First-principles data

We ran PBE on hexagonal La2O2S (P-3m1) (remark: doubtful) and found that its effective mass of electrons is 1.02 m_e.

When rhombohedral RbBiS2 (R-3m) is calculated with LDA, the atomic volume is 28 Å^3/atom.

When InI (Cmcm) is calculated with PBEsol (remark: without LO-TO splitting), the highest phonon wavenumber at q = 0 (without LO–TO splitting) is 89 1/cm.

When gamma-titanium aluminide is calculated with PBEsol, the calculated density is 3.939 g cm⁻³, the mean NN distance is 2.798 Å, the unit-cell parameter a is 2.798 Å, the lattice constant c is 4.031 Å and the mean bond length between the Al site and its 12 nearest neighbours is 2.815 Å. In experiments on TiAl (tetragonal P4/mmm), a = 2.831, c = 4.067 Å (phase in multiphase Ta-doped Ti-Al alloy, XRD Rietveld refinement). In experiments on TiAl (γ, L1_0, P4/mmm), the density is 3.837 g/cm³.

We ran HSE06@PBE on zinc selenide (-1.6% biaxial strain in the (001) plane) and found that its calculated VBM–CBM gap is 2.4 eV. When unstrained ZnSe (F-43m) is measured, the band gap is 2.82 eV.

We ran PBEsol on tetragonal NbGe3 (I4/mmm) and found that its DOS within ~0.2 eV of E_F is 0.754 states/eV per atom, its Fermi velocity averaged over the Fermi surface is 4.857 10⁵ m/s, its Drude ħω_p (rms average over x, y and z) is 6.337 eV, its in-plane Drude plasma frequency is 6.196 eV, its c-axis Drude plasma frequency is 6.611 eV and its (ρλ)_avg over directions is 7.290 10⁻¹⁶ Ω m².

When ZnTe (F-43m) is calculated with mBJ, the hole effective mass m_h* harmonically averaged over directions is 0.304 m_e. In experiments on it, the hole mass is 0.6 m_e (zinc blende, single value).

We ran PBEsol on B2 ScAg (Pm-3m) and found that its DOS within ~0.2 eV of E_F is 0.833 states/eV per atom and its Fermi velocity averaged over the Fermi surface is 4.472 10⁵ m/s.

We ran r2SCAN on cubic copper dialuminide (Fm-3m) (on the lattice of AuAl2) and found that its intrinsic resistivity at 300 K is 6 micro-ohm cm. When unstrained CuAl2 (I4/mcm) is measured, the resistivity is 6.5 μΩ cm (295 K).

When half-Heusler ZrCoSb (on the lattice of ZrCoBi) is calculated with LDA, the largest local spin magnetic moment μ_spin is 0.000 Bohr magnetons.

We ran PET-OMAD-S (machine-learned potential) on NiGa (R-3m) and found that its isotropic Poisson ratio (VRH) is 0.412.

When cubic carbon (Fd-3m) is calculated with PBE, the atomic volume is 6 Å^3/atom. Experiment gives it a volume of 5.67 Å³/atom (diffraction).

We ran PBEsol on magnesite (magnesium carbonate) (R-3c) (+1.6% biaxial strain in the (10-10) plane, other dimensions held) and found that its mean NN distance is 1.458 Å, its shortest center-to-vertex distance in the C coordination polyhedron is 1.295 Å and its largest C–ligand distance in the first coordination shell is 1.296 Å.

We ran PBE+D3(BJ) on alpha-Sn (Fd-3m) (at 0.5 GPa) and found that its DOS within ~0.2 eV of E_F is 0.058 states/eV per atom.

When AlBP2 (P-4m2) is calculated with LDA (remark: without LO-TO splitting), the highest phonon wavenumber at q = 0 (without LO–TO splitting) is 680 1/cm.

When LiBSiO4 (I-4) (-0.8% biaxial strain in the (001) plane) is calculated with PBEsol+D3(BJ), the calculated direct band gap is 7.066 eV.

When cubic LuPd2Sn (Fm-3m) is calculated with PBEsol (remark: without LO-TO splitting), the highest phonon wavenumber at q = 0 (without LO–TO splitting) is 138 1/cm.

We ran GW (G₀W₀@PBE) on monoclinic Ga2AlP2Sb (Cm) and found that its calculated direct band gap is 1.493 eV.

We ran PBEsol on corundum-type gallium oxide and found that its calculated direct band gap is 2.926 eV. Experimentally, Ga2O3 (R-3c) has a smallest direct gap of 5.32 eV (corundum).

When trigonal diniobium carbide (P-3m1) is calculated with LDA, the atomic volume is 14 Å^3/atom.

When tetragonal rubidium azide (P4/mmm) is calculated with r2SCAN, the hole effective mass m_h* harmonically averaged over directions is 2.181 m_e.

We ran PET-OMAD-S (machine-learned potential) on tetragonal CaRh2P2 (I4/mmm) and found that its atomic volume is 15 Å^3/atom.

We ran mBJ on rock-salt NaF (Fm-3m) (at 1.5 GPa) (remark: doubtful) and found that its hole effective mass m_h* harmonically averaged over directions is 4.211 m_e.

When tetragonal ordered Mg0.5Zn0.5Se (P-4m2) is calculated with PBE+D3(BJ), the mixing enthalpy with respect to F-43m ZnSe and F-43m MgSe is 11.98 meV atom⁻¹.